Zn<sub>2</sub>Cd<sub>4</sub>Se<sub>5</sub>Te (P3m1), at 0.5 GPa by r²SCAN → lowest optical phonon at the zone centre (negative if imaginary) 21.32 cm⁻¹
ordered InP<sub>0.8</sub>Sb<sub>0.2</sub> (Cm) by N12 → volume 26.6 Å³ per atom
SnTa<sub>3</sub> (Pm-3n) by PET-OMAD-S (machine-learned potential) → volume 18.1 Å³ per atom [measured: volume 18.36 Å³/atom (diffraction)]
chalcopyrite BeSiN<sub>2</sub>, at 7.5 GPa by r²SCAN → volume 8.1 Å³ per atom [measured: BeSiN2 (Pna21) at ambient pressure: volume 8.36 Å³/atom (diffraction)]
Pd<sub>5</sub>Mg (Cmmm), at 4.5 GPa by PET-OMat-S (machine-learned potential) (remark: without LO-TO splitting) → highest zone-center phonon frequency 266 cm⁻¹
Co<sub>2</sub>CsP<sub>2</sub> (I4/mmm) by GAM → lowest optical phonon at the zone centre (negative if imaginary) 61.23 cm⁻¹
ordered MgS<sub>0.25</sub>Se<sub>0.75</sub> (R3m) by evGW@r²SCAN → calculated smallest direct gap 4.873 eV
TaLaBa<sub>2</sub>O<sub>6</sub> (R-3) by HSE06 → calculated smallest direct gap 5.298 eV
SnZn<sub>2</sub>AuCa (I4mm) by PBEsol → volume 20.9 Å³ per atom
TiPtAg (I4mm) by r²SCAN → volume 16.2 Å³ per atom
Pt<sub>3</sub>C (R-3c) by MACE-MPA-0 (machine-learned potential) → elastic constant C11 218.3 GPa, elastic constant C12 220.8 GPa, elastic constant C13 211.3 GPa, elastic constant C33 271.2 GPa, elastic constant C44 71.19 GPa, highest zone-centre vibration of the computed cell 400.6 cm⁻¹
Cu<sub>2</sub>OSe (I-42d) by HSE06 → density of states within about 0.2 eV of the Fermi level 0.566 states/eV per atom
HfTiMnPd (P4mm) by PBEsol → calculated band gap 0.00 eV
Nb<sub>5</sub>Ti (Cmmm), at 7.5 GPa by HSE06 → calculated band gap 0.00 eV
Cu<sub>3</sub>Pt<sub>2</sub>Co (Cmcm) by LDA → net magnetic moment 0.20 μB per atom
IrRu<sub>7</sub> (Fmm2) by MACE-MPA-0 (machine-learned potential) → lowest optical phonon at the zone centre (negative if imaginary) 119.3 cm⁻¹
Sb2S5 (C2/c) by LDA → bulk modulus 37 GPa
CrN (P6<sub>3</sub>mc), on the lattice of MoN by r²SCAN (remark: doubtful; without LO-TO splitting) → highest zone-center phonon frequency 602 cm⁻¹ [measured: CrN (Fm-3m): highest zone-centre phonon 403 cm⁻¹ (film, 300 K, far-infrared ellipsometry)]
Mo3WO12 (Cm), at 6 GPa by PBEsol (remark: doubtful) → mean electronic relative permittivity 6.174, long-wavelength refractive index (mean over directions) 2.485
K<sub>4</sub>Na<sub>2</sub>AsBi (P-6m2) by r²SCAN → volume 35.9 Å³ per atom
Ti<sub>3</sub>ZrN<sub>4</sub>O<sub>2</sub> (Amm2) by AM05 (remark: doubtful) → mean electron effective mass 0.28 electron masses
MnSi2 (P6422), on the lattice of VSi2 by LDA → density of states within about 0.2 eV of the Fermi level 0.493 states/eV per atom, spin polarisation near the Fermi level 61.26 %, largest spin moment on one atom 1.076 μB
InBa<sub>3</sub>O (Pm-3m), +2% biaxial strain in the (001) plane by BLYP → volume 36.4 Å³ per atom
D019 Co<sub>3</sub>W (P6<sub>3</sub>/mmc), -1% uniaxial strain along [0001] by BEEF-vdW → density of states within about 0.2 eV of the Fermi level 0.604 states/eV per atom, spin polarisation near the Fermi level -30.89 %, largest spin moment on one atom 0.397 μB, energy relative to the unstrained cell 1.745 meV/atom, uniaxial stress, positive in tension -4.670 GPa
1T-PtSe2 (P-3m1), +2.25% shear strain between [11-20] and [0001] by OFR2 → density of states within about 0.2 eV of the Fermi level 0.175 states/eV per atom, mean Fermi velocity 3.410 10⁵ m/s
GeC (R-3m), -1% biaxial strain in the (0001) plane by GFN1-xTB (tight binding) → volume 12.7 Å³ per atom
BSF (P2<sub>1</sub>/m) by rVV10 → calculated band gap 3.00 eV
Hg<sub>2</sub>Cd<sub>2</sub>S<sub>3</sub>Te (Pc) by PBEsol → shear modulus (Hill average) 15.34 GPa, Young's modulus (Hill average) 42.08 GPa, highest zone-centre vibration of the computed cell 280.4 cm⁻¹, energy of mixing from Hg4S3Te and Cd4S3Te in the Pmn21 structure 3.879 meV/atom, Poisson's ratio (Hill average) 0.371, longitudinal speed of sound in a polycrystal 3.391 km/s
TaIrAl (P-62m) by r²SCAN → volume 15.5 Å³ per atom
AlIn<sub>3</sub>N<sub>3</sub>Sb (P3m1) by PET-OMat-S (machine-learned potential) → formation energy 0.04 eV per atom
BiLa<sub>3</sub>Se<sub>3</sub> (C2/m) by PBEsol (remark: without LO-TO splitting) → highest zone-center phonon frequency 205 cm⁻¹
NaSbOCl4 (C2/m) by rVV10 → mean distance from the Sb site to its 2 nearest neighbours 1.955 Å